Simulation summary

1. Pb2CuTeO6 (I4/m): DFT-PBEsol calculated Eg 0.29 eV
2. ordered In0.25Al0.75N (#156), at 6 gigapascals: PBE+D4 electron effective mass m* 0.29 mₑ
3. TaVP2 (tantalum vanadium phosphide) (#5), under biaxial strain of -0.5% in the (001) plane: DFT-PBEsol calculated Eg 0.00 eV
4. ordered InTe0.5Se0.25S0.25 (#156), under biaxial strain of +1.5% in the (0001) plane: HSE06@PBE (remark: doubtful: the step to a band edge, which was taken from another method's bands, may not hold here) calculated Eg 0.00 eV
5. InGaO3 (indium gallium oxide) (#148), under biaxial strain of +1.2% in the (0001) plane: PET-MAD-S 1.6 (machine-learned potential) mean atomic volume 11.3 A^3/atom; vs observed: unstrained InGaO3 (P63/mmc): volume 11.42 Å³/atom (diffraction)
6. BaSrTi2O6 (P4/mmm), -0.75% uniaxial strain along [001]: rigid-ion Morse (force field) ΔE vs. the undeformed cell 0.341 meV/atom, axial stress under uniaxial loading (tensile positive) -1.160 GPa
7. ordered Ge0.5Si0.5O2 (#4), under biaxial strain of +1.5% in the (001) plane: PET-OMat-S+D3(BJ) (machine-learned potential) mean atomic volume 14.5 A^3/atom
8. tetragonal PdS: DFT-PBEsol mean atomic volume 16.9 A^3/atom; vs observed: volume 17.07 Å³/atom (diffraction)
9. Hg2Cd2S3Se (P3m1): DFT-r2SCAN formation enthalpy -0.48 eV atom⁻¹
10. ordered GeS0.5Se0.5, sheet, both in-plane lattice constants changed by +4%: DFT-PBEsol ionization potential (IP) 4.99 eV
11. Mo3SnS5Se3 (P3m1), -3% uniaxial strain along [11-20]: PBE+D3(BJ) mean atomic volume 18.9 A^3/atom
12. ordered Si0.5Ge0.25Sn0.25 (#6), +4.5% (010) biaxial strain, out-of-plane dimension fixed: PET-MAD-S 1.6 (machine-learned potential) lowest q = 0 optical phonon frequency ν_opt (minus sign if imaginary) 57.54 cm⁻¹
13. intermetallic Mn2Ir3Au3 (#115): LDA (VWN) electronic DOS in a window of about ±0.2 eV centered on the Fermi energy 0.868 states/eV per atom, near-EF spin polarization 43.99 %, maximum spin magnetic moment on a single atom 3.665 μB
14. brunogeierite (GeFe2O4), at 12 gigapascals: DFT-PBE net spin moment 1.14 μB per atom
15. In2GaP2As (P3m1): MACE-MPA-0 (machine-learned potential) mean atomic volume 25.7 A^3/atom
16. InS, sheet, +3.2% uniaxial strain in its plane, at right angles to a shortest lattice vector: PET-MAD-S 1.6 (machine-learned potential) ΔE vs. the undeformed cell 5.682 meV/atom, 2D uniaxial stress σ (positive in tension) 1.713 N/m
17. ordered CuIn0.5Al0.5S2 (#82), under biaxial strain of -1% in the (001) plane: PBE+D3(BJ) calculated minimum vertical band gap 1.055 eV
18. HfTiC (hafnium titanium carbide) (#160), under biaxial strain of +1% in the (10-10) plane: DFT-PBEsol unit-cell edge length a 3.166 Å, cell parameter along the c axis 15.05 Å, mass per unit volume 9.022 g/cm3, average distance from each atom to its closest neighbor 2.155 Å, minimum first-shell coordination distance d_min of C 2.105 Å, distance from carbon to the furthest atom in its first coordination sphere 2.269 Å
19. Hf1 S1 Se1 (#156), +1% (0001) biaxial strain, out-of-plane dimension fixed: PBEsol+SOC calculated Eg 0.43 eV
20. Bi3 Sb1 Se2 Te4, sheet, both in-plane lattice constants changed by +1.5%: RPBE (remark: doubtful) electron affinity (EA) 4.79 eV
21. ordered Na0.5Li0.5S (#156), under biaxial strain of +1% in the (0001) plane: DFT-PBE electron effective mass m* 0.50 mₑ
22. NbMoGe2Si2 (F222): rSCAN electronic DOS in a window of about ±0.2 eV centered on the Fermi energy 0.426 states/eV per atom
23. intermetallic AuMn (#221): DFT-PBEsol (remark: not the ground state) electronic DOS in a window of about ±0.2 eV centered on the Fermi energy 0.627 states/eV per atom, ⟨vF⟩ 5.937 10⁵ m/s, near-EF spin polarization -49.10 %, maximum spin magnetic moment on a single atom 3.811 μB, polarization-averaged intraband plasma energy 7.187 eV, product of resistivity and electron mean free path, averaged over directions 7.704 10⁻¹⁶ Ω m²; vs observed: AuMn (CsCl type, tetragonally distorted at room temperature, P4/mmm): ordered moment 4.6 μB (for Mn, extrapolated to 0 K)
24. SrAl2Si2 (P-3m1), +1% uniaxial strain along [0001]: DFT-PBE electronic DOS in a window of about ±0.2 eV centered on the Fermi energy 0.124 states/eV per atom, ΔE vs. the undeformed cell 0.587 meV/atom, axial stress under uniaxial loading (tensile positive) 0.906 GPa
25. ordered In0.25Al0.75Sb0.25As0.75 (#8): MACE-MPA-0 (machine-learned potential) bulk modulus B0 63 GPa
26. LuAlSe3 (lutetium aluminum selenide) (#12): MACE-MPA-0 (machine-learned potential) bulk modulus B0 48 GPa
27. ZnCdTe2 (R3m), +2.25% biaxial strain in the (0001) plane: DFT-PBE ΔE vs. the undeformed cell 6.776 meV/atom, average of the two in-plane principal stresses (tension taken as positive) 1.527 GPa
28. NbTe2 (niobium telluride), sheet, lattice fixed to that of VTe2: DFT-PBEsol electronic DOS in a window of about ±0.2 eV centered on the Fermi energy 0.736 states/eV per atom
29. BaO (barium oxide) (#129), lattice fixed to that of PbO: DFT-r2SCAN calculated Eg 2.94 eV; vs observed: unstrained BaO (cubic, Fm-3m): band gap 3.8 eV (300 K)
30. rocksalt YS: DFT-PBEsol unit-cell edge length a 5.458 Å, mass per unit volume 4.942 g/cm3, average distance from each atom to its closest neighbor 2.729 Å, minimum first-shell coordination distance d_min of S 2.729 Å, distance from sulfur to the furthest atom in its first coordination sphere 2.729 Å; vs observed: a = 5.5 Å (NaCl structure), density 4.92 g/cm³ (cubic)
31. C15 ScIr2: DFT-PBE formation enthalpy -0.73 eV atom⁻¹; vs observed: formation enthalpy -199 kJ/mol (by direct synthesis calorimetry)
32. Na2Be3S4 (P-6m2): GW (G0W0 from PBEsol) calculated minimum vertical band gap 4.073 eV